BaSrPdHg intermetallic (F-43m, no. 216), (211) surface by r2SCAN+rVV10 => surface energy 0.66 J/m²
ZnBeF4 (Cmcm) by r2SCAN => computed least direct gap 6.14 eV
Pd9Tl2Pb intermetallic (I4mm, no. 107) by r2SCAN => energy of formation -0.26 eV per atom
chalcopyrite AlCuS2, (101) surface by HSE06, with the vacuum from r2SCAN+rVV10 => ionisation energy by HSE06 6.26 eV, electron affinity by HSE06 at the most stable face 3.12 eV
LiSr4B3N6 (Im-3m) by r2SCAN => volume 14.7 Å³ per atom [observed: volume = 14.80 Å³/atom (diffraction)]
Sc2CBr2 (P3m1, no. 156) by r2SCAN+rVV10 => volume 19.9 Å³ per atom
La2PBr2 (P-3m1, no. 164) by vdW-DF3-opt2 => exfoliation energy 13.4 meV/Å²
SnClF (P4/nmm, no. 129) by r2SCAN => density 4.86 g/cm³, cohesive energy 3.56 eV/atom